When Ba3O9Sn2Zr [P-3m1, no. 164] is calculated with PBEsol, the calculated energy band gap is 2.68 eV.

When Na3CuI4 [R-3m] is calculated with MACE-MPA-0 (machine-learned potential), the average volume per atom is 31.4 Å³ per atom.

We ran HSE06 on 6H-silicon carbide [P6_3mc, no. 186] (P63mc configuration 2 prior to optimization) and found that its calculated E_g^dir is 4.185 eV. Experimentally, SiC (cubic, F-43m) has a smallest direct gap of 6.0 eV (300 K).

We ran PBEsol on C7Ta4Ti3 [Cm, no. 8] (-3% biaxial (001) strain at constant perpendicular cell length) and found that its calculated energy band gap is 0.00 eV.

When cesium manganese chloride [R-3m, no. 166] (-3% strain applied along the [1-100] axis) is calculated with PBEsol (remark: not the ground state), the average volume per atom is 26.5 Å³ per atom. As measured, unstrained CsMnCl3 (R-3m) has a volume of 27.94 Å³/atom (diffraction).

When AlGa2N5Sc2 [I-4m2, no. 119] is calculated with PBEsol, the average volume per atom is 12.3 Å³ per atom.

We ran LDA on PdNi3SiGe3 [Pm] (+1.2% uniaxial strain along [100]) and found that its electronic DOS in a window of about ±0.2 eV centered on the Fermi energy is 0.311 states/eV per atom and its uniaxial stress (tension positive) is 2.051 GPa.

When FePdZn2 [P4/mmm, no. 123] (using the PdPtZn2 cell parameters) is calculated with PBE, the electronic DOS in a window of about ±0.2 eV centered on the Fermi energy is 0.729 states/eV per atom, the Fermi-surface average of v_F is 3.496 10⁵ m/s, the degree of spin polarisation around E_F is -43.13 % and the max. atomic spin moment m_s is 2.536 μ_B.